Computed values

r²SCAN predicts that Ba1 Ga2 Ge2(10-11) surface [P-3m1] (6.7 Å slab) has an average distance from each atom to its closest neighbor of 2.636 angstrom, a slab thickness between the outermost nuclei of 4.232 angstrom and a closest atom–atom distance of 2.423 angstrom. vdW-DF3-opt1 predicts that In1 La3 Mg2 [C2/m] has a density of states within about 0.4 eV of the Fermi energy of 1.015 states/eV per atom. PBEsol+D3(BJ) predicts that Br2 Ca3 Cu2 O4 [I4/mmm] has a density of states within about 0.4 eV of the Fermi energy of 0.148 states/eV per atom. DFT-LDA gives the (001) surface of TlFeBr3 [Pnma] (15.1 Å film) (remark: doubtful: it includes the strain energy of another functional's geometry) a surface formation energy of 0.2 J m⁻². MACE-MPA-0 (machine-learned potential) gives Ge substituting for Bi in SrBi2O6 [P-31m] (1 in 6) a substitutional energy of -1.4 eV. GGA-PBEsol gives Hf6 Mn1 N2 V1 [Amm2] a Poisson's ratio from the Hill-averaged bulk and shear moduli of 0.318, a speed of sound (longitudinal, polycrystalline) of 4.551 km/s, a vt (polycrystal) of 2.353 km/s and an elastic Debye temperature θD of 313.6 K. vdW-DF2 gives Te3As4 [C2/m] a density of states within about 0.4 eV of the Fermi energy of 0.176 states/eV per atom. r²SCAN predicts that Li_Si in beta-silicon nitride (1 of 18 replaced) has a substitutional energy of 7.5 eV. HLE17 predicts that Al3 Ga2 Mg3 Pd1(10-10) surface [P-62m] (17.8 Å slab) has a workfunction of 4.5 eV. r²SCAN gives Heusler VNi2Al a unit cell dimension a of 5.748 angstrom. In the lab, it shows a = 5.8 Å. MACE-MPA-0 (machine-learned potential) predicts that Bi4 In3 O12 Y1 [P1] has a Voigt–Reuss–Hill shear modulus of 41.32 GPa, a Young's modulus (Voigt–Reuss–Hill average) of 105.9 GPa, a maximum zone-centre vibrational frequency of the computational cell of 536.7 1/cm, a mixing enthalpy with respect to Pna21 BiInO3 and Pna21 BiYO3 of 3.667 meV atom⁻¹, a Poisson's ratio from the Hill-averaged bulk and shear moduli of 0.282 and a speed of sound (longitudinal, polycrystalline) of 4.088 km/s. PBEsol+DMFT predicts that Ga2 Nb1 Ta3 [Amm2] has a calculated energy band gap of 0.0 eV. GGA-PBEsol predicts that O_C in Al1 C1 N1 Nb1 [P3m1] (1 of 9 replaced) has a substitutional energy of -4.4 eV. MACE-MPA-0 (machine-learned potential) predicts that Se_P (site 3 of 5) in Ga1 In5 P5 Sb1 [Pmm2] (1 of 20 replaced) has a substitutional energy of -0.3 eV. HSEsol predicts that N_O (site 3 of 3) in a sheet of Np1 O5 Se1 (doped with 5% nitrogen) (remark: doubtful) has an ionization energy of 7.8 eV. v2-sregTM gives HfZrO [P3m1] a density of states within about 0.4 eV of the Fermi energy of 0.291 states/eV per atom.